DFT results

crystal, space group, system, measured, theory, remark, result
VBiO3, Pm-3m, -, -, r²SCAN, not the ground state, volume 11.7 Å³/atom
ZnH12TeO9, R3, -, -, HSE06, -, volume 9.1 Å³/atom
Lu3IrO, R-3c, -, -, BLYP, doubtful: it includes the strain energy of another functional's geometry, formation energy -1.67 eV/atom
Li4OBr2, I4/mmm, (110)-plane biaxial strain: +2%, -, AM05, -, computed band gap 4.42 eV
β-tridymite SiO2, P63/mmc, +1.2% shear strain between [1-100] and [0001], -, HSE06, -, mean distance to the nearest neighbour 1.601 Å; shortest distance from Si to its first shell of neighbours 1.599 Å; longest distance from Si to its first shell of neighbours 1.603 Å
CsKNaP, P-3m1, -, -, LDA, -, electron effective mass 0.17 m_e
Ti3Mo5, P4/mmm, -, -, EAM (force field), -, elastic constant C44 103.0 GPa; Poisson's ratio (Hill average) 0.293; longitudinal speed of sound in a polycrystal 6.315 km/s; transverse speed of sound in a polycrystal 3.416 km/s; elastic Debye temperature 449.0 K
LuHf2NbO8, I-4m2, -, -, r²SCAN, -, computed band gap 2.93 eV
UAuC2, P4/nmm, -, -, rVV10, -, magnetic moment 0.37 μB/atom
Pt2Ni2Ru3Rh, I4mm, -, -, PBEsol, -, formation energy 0.01 eV/atom
double perovskite tricalcium tungstate, -, (100)-plane biaxial strain: +1%, unstrained Ca3WO6 (P21/c): volume 12.91 Å³/atom (diffraction), PBEsol, -, volume 12.9 Å³/atom
Co4Cu3, I4/mmm, -, -, PBEsol, -, magnetic moment 0.84 μB/atom
Nb3Mo3GaGe, R3, constrained to the Nb3Mo3SnGe lattice, -, PBEsol, -, elastic constant C33 287.9 GPa; elastic constant C44 105.9 GPa; Poisson's ratio (Hill average) 0.277; longitudinal speed of sound in a polycrystal 5.849 km/s; transverse speed of sound in a polycrystal 3.251 km/s; elastic Debye temperature 424.4 K
Au2Pb5, R-3m, under 1.5 GPa, -, r²SCAN, -, volume 28.4 Å³/atom
manganese tetraboride, Immm, (001)-plane biaxial strain: +0.5%, unstrained MnB4 (C2/m): volume 7.33 Å³/atom (diffraction), PBEsol, -, volume 7.3 Å³/atom
BaAu2AlSn, P4/nmm, under 1 GPa, -, PBEsol, -, density of states within about 0.2 eV of the Fermi level 0.561 states/eV per atom
V2OF5, C2, (001)-plane biaxial strain: -2.4%, -, r²SCAN, -, "spin polarisation near the Fermi level 100 %; largest spin moment on one atom 1.532 μB; mean in-plane stress, positive in tension -0.981 GPa"
LiCr11O17, R3m, -, -, PBE+U, -, volume 12.9 Å³/atom
Ge7Si5, Pm, -, -, SCAN, -, formation energy 0.02 eV/atom
Zr4N5, C2/m, -, -, PBEsol, -, density of states within about 0.2 eV of the Fermi level 0.198 states/eV per atom
Pt2Cu3Au3, P2/m, P2/m order with 67% unlike pairs, -, TM, doubtful: it includes the strain energy of another functional's geometry, formation energy -0.06 eV/atom
Mn5Al6, Immm, -, -, r²SCAN+rVV10, -, magnetic moment 1.28 μB/atom
MgLa2, I4/mmm, -, -, r²SCAN, -, density of states within about 0.2 eV of the Fermi level 1.187 states/eV per atom; mean Fermi velocity 3.379 10⁵ m/s
Cd2InVAs4, I-4, -0.75% biaxial strain in the (001) plane, -, r²SCAN, -, volume 26.2 Å³/atom